Calculated properties

- Mg4Nb2O9 (P-3c1): the RPA on formation and cohesion (on r2SCAN's orbitals) cohesive energy E_coh from ACFDT-RPA 5.75 eV atom⁻¹, formation energy E_f at the RPA level -2.98 eV atom⁻¹ [measured: formation enthalpy = -4424 kJ/mol, or -3.057 eV/atom (powder, DSC heat of reaction of MgO with Nb2O5)]
- TiPd3Pt4 (I4/mmm): the RPA on formation and cohesion (on r2SCAN's orbitals) cohesive energy E_coh from ACFDT-RPA 5.18 eV atom⁻¹
- CaGeNRu2 (Cmcm): the RPA on formation and cohesion (on r2SCAN's orbitals) cohesive energy E_coh from ACFDT-RPA 5.07 eV atom⁻¹, formation energy E_f at the RPA level -0.40 eV atom⁻¹
- NaCdAs (Pnma): the RPA on formation and cohesion (on r2SCAN's orbitals) cohesive energy E_coh from ACFDT-RPA 2.09 eV atom⁻¹, formation energy E_f at the RPA level -0.48 eV atom⁻¹
- Sr3P4 (Fdd2): the RPA on formation and cohesion (on r2SCAN's orbitals) cohesive energy E_coh from ACFDT-RPA 3.67 eV atom⁻¹, formation energy E_f at the RPA level -1.10 eV atom⁻¹
- aluminum arsenate (AlAsO4) (I-4): the RPA on formation and cohesion (on r2SCAN's orbitals) cohesive energy E_coh from ACFDT-RPA 4.92 eV atom⁻¹, formation energy E_f at the RPA level -2.27 eV atom⁻¹ [measured: AlAsO4 (P3121): formation enthalpy = -1431.1 kJ/mol (298.15 K)]
- Ba2NNa (R3m): the RPA on formation and cohesion (on r2SCAN's orbitals) cohesive energy E_coh from ACFDT-RPA 2.70 eV atom⁻¹, formation energy E_f at the RPA level -0.36 eV atom⁻¹
- B2Li3O6Sc (P21/c): the RPA on formation and cohesion (on r2SCAN's orbitals) cohesive energy E_coh from ACFDT-RPA 5.68 eV atom⁻¹, formation energy E_f at the RPA level -2.835 eV atom⁻¹
- BPb2Rh6 (Fm-3m): the RPA on formation and cohesion (on r2SCAN's orbitals) cohesive energy E_coh from ACFDT-RPA 5.24 eV atom⁻¹, formation energy E_f at the RPA level -0.19 eV atom⁻¹
- MnFe3Si4 (R3): the RPA on formation and cohesion (on r2SCAN's orbitals) cohesive energy E_coh from ACFDT-RPA 4.43 eV atom⁻¹
- Ni3Zn (I4/mmm): the RPA on formation and cohesion (on r2SCAN's orbitals) cohesive energy E_coh from ACFDT-RPA 3.64 eV atom⁻¹, formation energy E_f at the RPA level -0.173 eV atom⁻¹
- zinc-blende beryllium polonide (F-43m): the RPA on formation and cohesion (on r2SCAN's orbitals) cohesive energy E_coh from ACFDT-RPA 2.98 eV atom⁻¹, formation energy E_f at the RPA level -0.263 eV atom⁻¹
- In3ZnZr2 (Cmmm): the RPA on formation and cohesion (on r2SCAN's orbitals) cohesive energy E_coh from ACFDT-RPA 3.76 eV atom⁻¹
- Hf2Al3 (Fdd2): the RPA on formation and cohesion (on r2SCAN's orbitals) cohesive energy E_coh from ACFDT-RPA 4.88 eV atom⁻¹, formation energy E_f at the RPA level -0.41 eV atom⁻¹
- Ir3Zn2Si (Cmmm): the RPA on formation and cohesion (on r2SCAN's orbitals) cohesive energy E_coh from ACFDT-RPA 5.17 eV atom⁻¹, formation energy E_f at the RPA level -0.43 eV atom⁻¹
- ordered BeTe0.5Se0.5 (P-4m2): the RPA on formation and cohesion (on r2SCAN's orbitals) cohesive energy E_coh from ACFDT-RPA 3.50 eV atom⁻¹, formation energy E_f at the RPA level -0.76 eV atom⁻¹
- Co2GeSc6 (Immm): the RPA on formation and cohesion (on r2SCAN's orbitals) cohesive energy E_coh from ACFDT-RPA 4.39 eV atom⁻¹
- Ba2SrTeO6 (R-3): the RPA on formation and cohesion (on r2SCAN's orbitals) cohesive energy E_coh from ACFDT-RPA 4.82 eV atom⁻¹, formation energy E_f at the RPA level -2.618 eV atom⁻¹
- Na4LiF5 (Immm): the RPA on formation and cohesion (on r2SCAN's orbitals) cohesive energy E_coh from ACFDT-RPA 3.88 eV atom⁻¹, formation energy E_f at the RPA level -2.976 eV atom⁻¹
- BCoMo (Pnma): the RPA on formation and cohesion (on r2SCAN's orbitals) cohesive energy E_coh from ACFDT-RPA 5.79 eV atom⁻¹
- Au5Pd2 (C2/c): the RPA on formation and cohesion (on r2SCAN's orbitals) cohesive energy E_coh from ACFDT-RPA 3.43 eV atom⁻¹, formation energy E_f at the RPA level -0.07 eV atom⁻¹
- α-strontium cyanamide (Pnma): the RPA on formation and cohesion (on r2SCAN's orbitals) cohesive energy E_coh from ACFDT-RPA 5.42 eV atom⁻¹, formation energy E_f at the RPA level -0.88 eV atom⁻¹ [measured: SrCN2 (phase not stated): formation enthalpy = -72.5 kcal/mol (298 K)]
- CaGe3 (I4/mmm): the RPA on formation and cohesion (on r2SCAN's orbitals) cohesive energy E_coh from ACFDT-RPA 3.47 eV atom⁻¹, formation energy E_f at the RPA level -0.18 eV atom⁻¹
- Ca2In (Pnma): the RPA on formation and cohesion (on r2SCAN's orbitals) cohesive energy E_coh from ACFDT-RPA 2.22 eV atom⁻¹
- Be5Pd (F-43m): the RPA on formation and cohesion (on r2SCAN's orbitals) cohesive energy E_coh from ACFDT-RPA 3.57 eV atom⁻¹, formation energy E_f at the RPA level -0.318 eV atom⁻¹
- high-temperature clinoenstatite (magnesium metasilicate) (C2/c): the RPA on formation and cohesion (on r2SCAN's orbitals) cohesive energy E_coh from ACFDT-RPA 5.77 eV atom⁻¹, formation energy E_f at the RPA level -3.13 eV atom⁻¹ [measured: MgSiO3 (enstatite, Pbca): formation enthalpy = -1550 kJ/mol (298 K)]
- chalcopyrite copper aluminum disulfide: the RPA on formation and cohesion (on r2SCAN's orbitals) cohesive energy E_coh from ACFDT-RPA 4.03 eV atom⁻¹, formation energy E_f at the RPA level -1.042 eV atom⁻¹
- Au2Pt (P-3m1): the RPA on formation and cohesion (on r2SCAN's orbitals) cohesive energy E_coh from ACFDT-RPA 4.01 eV atom⁻¹, formation energy E_f at the RPA level 0.038 eV atom⁻¹
- Ag4TeS5 (I4/m): the RPA on formation and cohesion (on r2SCAN's orbitals) cohesive energy E_coh from ACFDT-RPA 2.64 eV atom⁻¹, formation energy E_f at the RPA level 0.05 eV atom⁻¹
- Li2Se3Si (Cmc21): the RPA on formation and cohesion (on r2SCAN's orbitals) cohesive energy E_coh from ACFDT-RPA 3.42 eV atom⁻¹, formation energy E_f at the RPA level -1.02 eV atom⁻¹
- D024 Pt3Zr: the RPA on formation and cohesion (on r2SCAN's orbitals) cohesive energy E_coh from ACFDT-RPA 6.78 eV atom⁻¹
- AgCd8Mg2 (P4/mmm): the RPA on formation and cohesion (on r2SCAN's orbitals) cohesive energy E_coh from ACFDT-RPA 1.27 eV atom⁻¹, formation energy E_f at the RPA level -0.032 eV atom⁻¹